DFT results

- Ba₃In₄O₉ [R32, #155]: G0W0@r²SCAN offset of the lowest direct bandgap above the fundamental bandgap in one-shot GW before excitonic corrections 0.02 eV
- ScO [Pmmn]: DFT (PBEsol) shear modulus 55 GPa, elastic modulus 144 GPa
- RbWCl6 [C2/c]: r2SCAN meta-GGA (remark: the magnetic order is undecided) net spin moment 0.1 μB/atom
- Sc2MgN [R-3m], (10-14) surface: r2SCAN meta-GGA workfunction 3.3 eV
- Zn4Te3Se [Pmm2], (010) surface: r²SCAN+rVV10 electron affinity at the semilocal level 3.72 eV, ionization potential (semilocal DFT) 5.33 eV
- Bi3SbSe6 [P21/m]: HSE06 hybrid DFT calculated smallest direct gap 1.22 eV
- Ti₂IrAl₃ [P6₃/mmc, #194], without spin polarization: r2SCAN meta-GGA mass per unit volume 6.65 g/cm^3, E_coh 5.23 eV/atom, electronic DOS g(EF) 1.276 per eV per atom
- La₃ScO₆ [R3̄, #148]: HSE06 hybrid DFT calculated band-gap energy 5.7 eV
- (210) orthorhombic MnNiSi surface, slab: large: learned potential, on a structure that it relaxed and DFT didn't machine-learning force field (MLFF) adsorption energy ΔE_ads of H at a geometry relaxed only with the MLFF -0.65 eV, MLIP adsorption energy of CH₃ at the MLIP-relaxed geometry, without DFT relaxation 0.31 eV, MLIP adsorption energy of H relative to that of CH₃ (MLIP-relaxed structure, no DFT relaxation) -0.96 eV
- rocksalt CaS: r2SCAN meta-GGA net spin moment 0.0 μB/atom
- Al₂SiTe [C2/m, #12], elements: metals: r2SCAN meta-GGA minimum site-exchange energy of two unlike atoms 1.25 eV
- Al2Si2O7 [P21/c]: r2SCAN meta-GGA ε∞ (r2SCAN) 2.75
- Nd₂TeS₂ [Pnma, #62]: the study of doping limits (r²SCAN+rVV10, against HSE06's band edges) EF − EV at the p-type doping limit -0.16 eV, n-type pinning energy below the CBM -1.37 eV, higher of the two doping limits, each measured into the gap from its band edge -0.16 eV
- Pb₄Bi [R3̄m, #166]: r2SCAN meta-GGA calculated band-gap energy 0.0 eV
- Ti4SnSe8 [P-3m1]: r²SCAN+rVV10 mass per unit volume 4.94 g/cm^3, energy above the convex hull of competing phases 44 meV/atom, E_coh 4.61 eV/atom, electronic DOS g(EF) 0.50 per eV per atom
- Y4Ga12Al [Im-3m]: r2SCAN meta-GGA mass per unit volume 6.22 g/cm^3, energy above the convex hull of competing phases 39 meV/atom, E_coh 3.70 eV/atom, electronic DOS g(EF) 0.42 per eV per atom
- (210) pyrite-type MgTe₂ surface: r²SCAN+rVV10 γ_surf 0.5 J/m²
- Cd2BeO3 [Cmc21]: derived from HSE06, and from the study of self-trapping (r²SCAN, with the carrier's self-interaction removed), with any spin-orbit correction calculated band gap (including any spin-orbit correction) minus the self-trapped hole level depth 1.59 eV
- Tm₃Ru₂Cd [P4/mmm, #123]: r2SCAN meta-GGA cell volume per atom 21 Å³/atom
- FeCo₁₀B₃ [Fm3̄m, #225], pH: 0: a Pourbaix diagram (r²SCAN, with tabulated energies of ions and oxides) ΔG_pbx (pH 0, 0.3 V) 1.98 eV/atom, mole fraction of constituent elements other than O and H leached or evolved as gas at 0.3 V, pH 0 100 %, volume of oxygen-bearing solid decomposition products relative to the original volume at 0.3 V and pH 0 0.0
- Ce₂Ni₅B₄ [C2/m, #12]: r2SCAN meta-GGA mass per unit volume 7.64 g/cm^3, energy above the convex hull of competing phases 14 meV/atom, E_coh 5.58 eV/atom, electronic DOS g(EF) 0.69 per eV per atom
- Ta₈N₁₀H [P4, #75], without spin polarization: r2SCAN meta-GGA cell volume per atom 11 Å³/atom
- InGaS3 [P61]: HSE06 with spin-orbit coupling where it matters, at 300 K HSE06 hole DOS mass 5.63 mₑ
- YSc₃O₆ [P2₁/m, #11]: evGW0 from r²SCAN lowest direct quasiparticle bandgap at the evGW₀ level 5.22 eV